{"compound": "orthorhombic Sb₂Se₃", "space_group": "Pnma", "system": "+1% uniaxial strain along [010]", "method": "PET-MAD-S 1.6+D3(BJ) (machine-learned potential)", "volume [A^3/atom]": 27.9, "observed": "unstrained Sb2Se3 (Pnma): volume 27.09 Å³/atom (diffraction)"}
{"compound": "FeNiSi2", "space_group": "P21", "system": "-4.5% biaxial strain in the (001) plane", "method": "PBE", "calculated E_g [eV]": 0.00}
{"compound": "cubic GeK₂MgO₄", "space_group": "F4̄3m", "method": "PBE", "conduction-band effective mass [m_e]": 0.42}
{"compound": "Nb3SnS8", "space_group": "Imm2", "method": "rev-vdW-DF2", "volume [A^3/atom]": 20.4}
{"compound": "ordered SbOCl₀.₅Br₀.₅", "system": "two-dimensional crystal, +4.8% uniaxial strain in its plane, at right angles to a shortest lattice vector", "method": "LDA", "ionization potential (IP) [eV]": 7.07}
{"compound": "VMoSiN", "space_group": "R3m", "system": "at 1.5 GPa", "method": "SCAN", "electronic DOS in a window of about ±0.2 eV centered on the Fermi energy [states/eV per atom]": 0.564, "Fermi velocity averaged over the Fermi surface [10⁵ m/s]": 3.237}
{"compound": "TaW2N3", "space_group": "P-6m2", "method": "r2SCAN+rVV10", "volume [A^3/atom]": 10.3}
{"compound": "rutile GeO2", "space_group": "P42/mnm", "system": "+3.38% shear strain between [110] and [001]", "method": "rigid-ion Morse (force field)", "remark": "without LO-TO splitting", "highest Γ-point phonon frequency [1/cm]": 977, "observed": "unstrained GeO2 (rutile, P42/mnm): highest zone-centre phonon 870 cm⁻¹ (B2g Raman)"}
{"compound": "tetragonal BiCl₆LiRb₂", "space_group": "P4/mmm", "method": "r2SCAN", "hole effective mass (harmonic mean over directions) [m_e]": 0.254}
{"compound": "rhombohedral Cr₂O₁₅Rh₃Sr₆", "space_group": "R32", "method": "r2SCAN", "maximum spin magnetic moment on a single atom [μ_B]": 2.570}
{"compound": "cubic CoInMn", "space_group": "F4̄3m", "method": "PBEsol", "volume [A^3/atom]": 17.4}
{"compound": "tetragonal ordered Ba₀.₅Ca₀.₅TiO₃", "space_group": "I4mm", "method": "PBE", "E_f [eV/atom]": -3.09}
{"compound": "tetragonal Bi₆GaTl₅", "space_group": "I4/mmm", "method": "PBEsol", "calculated E_g [eV]": 0.00}
{"compound": "AlCu", "space_group": "P63/mmc", "system": "on the lattice of SnCu", "method": "PW91", "calculated E_g [eV]": 0.00, "observed": "unstrained AlCu (body-centered orthorhombic): band gap 0 eV (metallic, no gap)"}
{"compound": "tetragonal BiCa₂O₆V", "space_group": "I4/m", "method": "LDA", "hole effective mass (harmonic mean over directions) [m_e]": 0.303}
{"compound": "tetragonal CrCuGaW", "space_group": "P4mm", "system": "at 12 GPa", "method": "PBE", "electronic DOS in a window of about ±0.4 eV centered on the Fermi energy [states/eV per atom]": 0.640, "maximum spin magnetic moment on a single atom [μ_B]": 1.792}
{"compound": "monoclinic AlInN₆Sc₄", "space_group": "C2/m", "method": "PBE", "conduction-band effective mass [m_e]": 0.40}
{"compound": "tetragonal FeMnNiPd", "space_group": "P4mm", "system": "+2.25% shear strain between [100] and [001]", "method": "PBEsol", "net spin moment [μB/atom]": 1.85}
{"compound": "zinc-blende CdTe", "system": "+3.6% uniaxial strain along [001], other dimensions held", "method": "PBEsol", "ΔE vs. the undeformed cell [meV atom⁻¹]": 6.719, "longitudinal stress in uniaxial tension (+) or compression (−) [GPa]": 1.859}
{"compound": "orthorhombic ordered Si₀.₅Sn₀.₅", "space_group": "Imm2", "system": "+1% uniaxial strain along [100]", "method": "PBEsol", "distance from silicon to the furthest atom in its first coordination sphere [angstrom]": 2.602, "⟨ε_⊥⟩ [%]": -0.228}
{"compound": "monoclinic S₆Sn₂Zr", "space_group": "C2/m", "system": "-2.25% biaxial strain in the (001) plane", "method": "PBEsol", "hole effective mass (harmonic mean over directions) [m_e]": 0.463}
{"compound": "CuAl3", "space_group": "P4/mmm", "method": "r2SCAN", "volume [A^3/atom]": 14.6}
{"compound": "orthorhombic Si₄TaTi₃", "space_group": "Pmmm", "system": "+2% uniaxial strain along [001], other dimensions held", "method": "PBEsol", "electronic DOS in a window of about ±0.2 eV centered on the Fermi energy [states/eV per atom]": 0.565, "ΔE vs. the undeformed cell [meV atom⁻¹]": 4.207, "longitudinal stress in uniaxial tension (+) or compression (−) [GPa]": 5.125}
{"compound": "hexagonal IIn₂Sb", "space_group": "P6̄m2", "method": "rev-vdW-DF2", "theoretical density [g/cm3]": 5.098, "mean nearest-neighbour distance [angstrom]": 3.003, "cell length a [angstrom]": 4.214, "c [angstrom]": 20.27, "average distance from the In site to its first coordination shell [angstrom]": 2.986}